DFT results

1. cubic tantalum carbide, under biaxial strain of +0.8% in the (110) plane: HSE03+SOC calculated band gap 0.0 eV
2. Cd₂Sn₂P₃Sb (space group No. 5), ε_biax = +4.5% in the (010) plane, all other strains zero: HSE calculated band gap 0.3 eV
3. MgAl5 (space group P-6m2): r2SCAN+rVV10 calculated band gap 0.0 eV
4. Ge4Se3S (space group Pm): HSE calculated band gap 1.5 eV [measured: GeS0.25Se0.75 (alloy, Pnma): band gap 1.27 eV (nanostructure, diffuse reflectance)]
5. Na₂HgGeTeSSe₂ (space group No. 1): HISS calculated band gap 1.6 eV
6. W2VSi2Ge (space group Cmmm): HSE03 calculated band gap 0.0 eV
7. titanium disulfide (space group No. 186), under biaxial strain of +2.4% in the (0001) plane: HSE12 calculated band gap 1.2 eV [measured: unstrained TiS2 (CdI2 type, P-3m1): band gap 0.3 eV (single crystal)]
8. Sc2InAlN4 (space group R3m): DD-r2SCANH calculated band gap 2.1 eV
9. NbMoSe₃Te (space group No. 156): HSE calculated band gap 0.0 eV
10. copper magnesium tin sulfide (space group No. 121): GGA-PBEsol calculated band gap 0.3 eV [measured: band gap 1.6 eV]
11. AuAgCu₂ (space group No. 123): HISS calculated band gap 0.0 eV
12. Sc₄In₃N₇ (space group No. 160), uniaxial strain ε = -3% along [0001]: DD-r2SCANH calculated band gap 2.0 eV